According to N12, As on the Al site in P-AlTi₃C (x_As = 25%) has a D(E) averaged from about 0.4 eV below to about 0.4 eV above EF of 0.720 states/eV per atom.

At the HSE06 level, the MgK₂H₃F(001) surface (Immm, orthorhombic) (film thickness 13.3 Å) shows a surface formation energy of 0.1 J/m².

At the PBEsol level, Hg₂SnCdSe₄ (Pmn2₁, orthorhombic) shows a me* of 0.33 m₀.

According to r²SCAN+SOC, the BiSc₅Se₄(001) surface (Immm, orthorhombic) (film thickness 9.7 Å) has a surface formation energy of 0.9 J/m².

At the PBEsol level, a neutral La antisite on the Mg site (14-fold site) in AgLa₄Mg₃ (P4/mmm, tetragonal) (cell size N_atoms = 32) shows a D(E) averaged from about 0.4 eV below to about 0.4 eV above EF of 1.065 states/eV per atom.

At the r2SCAN level, the AlFeO₄(100) surface (I4₁md, tetragonal) (film thickness 9.3 Å) (remark: not the ground state) shows a maximum site-projected spin moment of 2.822 μ_B.

According to r²SCAN+D3(BJ)-ATM, magnesium dioxide (Pa3̄, cubic) has a calculated largest energy gap near the Fermi level of 4.723 eV and a calculated energy of the lowest unoccupied state relative to the highest occupied state of 4.723 eV. In the lab, MgO2 (Pa-3) shows an optical gap of 4.41 eV (nanostructure, UV-Vis absorption).

At the PBEsol level, Cu₂Ag₃ (P4mm, tetragonal) shows a wavenumber of the lowest-lying optical phonon at the Brillouin zone centre (negative if imaginary) of 46.08 cm^-1.

According to LDA, the (10-10) surface of Pb3Sn3S2Se4 (P-3m1) (10.9 Å film) has a calculated band gap of 0.4 eV.

According to HSE06, Cd substituting for Al (next to 6 Pt and 6 W) in WPtAl (I-4m2) (1 in 8) has a D(E) averaged from about 0.4 eV below to about 0.4 eV above EF of 0.363 states/eV per atom.

At the r2SCAN level, the Hf₃Mg₅(110) surface (P4/mmm, tetragonal) (film thickness 4.4 Å) shows a work function Φ of 3.5 eV.

According to r²SCAN+rVV10, MnIn₂TeO₈ (Cmmm, orthorhombic) has a maximum site-projected spin moment of 2.628 μ_B.

According to r²SCAN+D3(BJ)-ATM+SOC, a neutral vacant Se site (site 2 of 3) in MgCa₄Se₅ (R3̄m, rhombohedral) (relative to the pure elements, supercell of 40 atoms) (remark: doubtful: it includes the strain energy of another functional's geometry) has a ΔEf of 5.3 eV.

According to PBEsol, Er on the Hf site in ordered Hf₀.₅Ti₀.₅SiO₄ (Pm, monoclinic) (1-in-4 replacement) (remark: doubtful) has an energy of substitution of 2.8 eV.

According to optB88-vdW, a film, in (001) orientation, of Ga₂La₃Ge₄ (thickness ≈ 8 Å, indices referred to the ordered cell, Zn substituted for the outermost Ga) has a calculated band gap of 0.0 eV.

At the PBEsol+DMFT level, vanadium(IV) carbide (P6̄m2, hexagonal) shows a largest long-lived d-shell local moment in the paramagnetic state of 0.282 μ_B, a largest instantaneous d-shell magnetic moment of 1.749 μ_B and a quasiparticle mass enhancement of 1.269.

At the rMGGAC level, Sn substituting for Y in M-YTaO4 (C2/c) (1 in 4) (remark: doubtful: the moment doesn't fit the electron count, so bands are partly filled on this k-mesh) shows a calculated largest energy gap near the Fermi level of 2.554 eV and a calculated energy of the lowest unoccupied state relative to the highest occupied state of 0.000 eV. Experiment gives undoped YTaO4 (C2/c) a band gap of 5.0 eV (transmittance).

At the r²SCAN+rVV10 level, Cl on the O site (site 6 of 6) in NbLaCa₂O₆ (Pc, monoclinic) (1-in-24 replacement) shows an energy of substitution of 3.3 eV.

At the MS-B86bl level, ZnNi₆Ru (P4/mmm, tetragonal) shows a D(E) averaged from about 0.4 eV below to about 0.4 eV above EF of 1.318 states/eV per atom.

At the PBEsol level, Ga on the Sn site in SnCaF₆ (Fm3̄m, cubic) (1-in-4 replacement) shows a total spin magnetic moment of the cell of 1.002 μ_B and a maximum site-projected spin moment of 0.142 μ_B.

According to mBEEF, the ordered SnSi₁.₅Ge₀.₅C₂(010) surface (Imm2, orthorhombic) (film thickness 6.9 Å) (remark: doubtful: it includes the strain energy of another functional's geometry) has a surface formation energy of 1.3 J/m².

At the r²SCAN+SOC level, the Sc₃GeTe₂(010) surface (C2/c, monoclinic) (film thickness 18.1 Å) shows a D(E) averaged from about 0.2 eV below to about 0.2 eV above EF of 0.453 states/eV per atom.

According to PBEsol, the Zn₄Ag(001) surface (C2/m, monoclinic) (film thickness 5.5 Å) has a surface formation energy of 1.1 J/m².

At the HLE17 level, a neutral Te vacancy (next to 3 Cd and 1 Hg) in Cd3HgTe4 (Pmm2) (32-atom cell) shows a calculated largest energy gap near the Fermi level of 1.239 eV and a calculated energy of the lowest unoccupied state relative to the highest occupied state of 1.239 eV. Experiment gives Cd0.75Hg0.25Te (alloy, F-43m) an optical gap of 1.03 eV (film, electrodeposited, annealed at 300 C, optical absorption).